Computed values

## TaSiC2 [P6_3mc, #186]
PBEsol results
mean density of states in a window of roughly ±0.4 eV centred on E_F: 0.336 states/eV per atom

## CrMoN2 [P3m1], 4 + 4 superlattice
LDA results
mean density of states in a window of roughly ±0.4 eV centred on E_F: 0.534 states/eV per atom

## MoReSSeTe2 [P3m1, #156], 1/1 superlattice
r²SCAN+rVV10 results
mean density of states in a window of roughly ±0.4 eV centred on E_F: 0.448 states/eV per atom

## Mg2SeSO2 [R3m, #160], 1/1 superlattice
r2SCAN results
mean density of states in a window of roughly ±0.4 eV centred on E_F: 0.197 states/eV per atom

## AlCo2Ti [P4/mmm, #123]
PBE results
mean density of states in a window of roughly ±0.4 eV centred on E_F: 0.583 states/eV per atom
spin polarization near the Fermi level: 34.10 %
largest local spin magnetic moment μ_spin: 0.537 Bohr magnetons
lab value: AlCo2Ti (Fm-3m): ordered moment 0.35 μB (for Co)

## AlCuCoV [P4mm, #99]
PBEsol results
mean density of states in a window of roughly ±0.4 eV centred on E_F: 0.862 states/eV per atom
largest local spin magnetic moment μ_spin: 0.001 Bohr magnetons

## Zr3Hf3C2N2 [R3, #146], 1/1 superlattice
PBE results
mean density of states in a window of roughly ±0.4 eV centred on E_F: 0.581 states/eV per atom

## Zr3CN [R-3, #148]
MS2 results
mean density of states in a window of roughly ±0.4 eV centred on E_F: 0.586 states/eV per atom

## InBAl2Sb2As2 [Pmm2, #25]
PBEsol results
mean density of states in a window of roughly ±0.4 eV centred on E_F: 0.075 states/eV per atom

## PtCu [P4/mmm, #123], 1/1 superlattice
AM05 results
remark: doubtful
mean density of states in a window of roughly ±0.4 eV centred on E_F: 0.875 states/eV per atom

## Cu3Ni2Co [P3m1, #156]
WC results
mean density of states in a window of roughly ±0.4 eV centred on E_F: 0.862 states/eV per atom
spin polarization near the Fermi level: -45.87 %
largest local spin magnetic moment μ_spin: 1.692 Bohr magnetons

## WMoSi2C4 [P3m1, #156], 1/1 superlattice
LAK results
mean density of states in a window of roughly ±0.4 eV centred on E_F: 0.361 states/eV per atom

## SrEuTl4 [P-6m2], 1 + 1 superlattice
LAK results
remark: doubtful
mean density of states in a window of roughly ±0.4 eV centred on E_F: 0.459 states/eV per atom
spin polarization near the Fermi level: 59.08 %

## NbTaZr2N4 [Cm, #8], 1/1 superlattice
r2SCAN results
mean density of states in a window of roughly ±0.4 eV centred on E_F: 0.336 states/eV per atom

## CoPtNi [P3m1]
PW91 results
mean density of states in a window of roughly ±0.4 eV centred on E_F: 1.157 states/eV per atom
spin polarization near the Fermi level: -66.42 %
largest local spin magnetic moment μ_spin: 1.818 Bohr magnetons

## Nb3Ta3Sb2 [R32, #155], 1/1 superlattice
r2SCAN results
mean density of states in a window of roughly ±0.4 eV centred on E_F: 0.474 states/eV per atom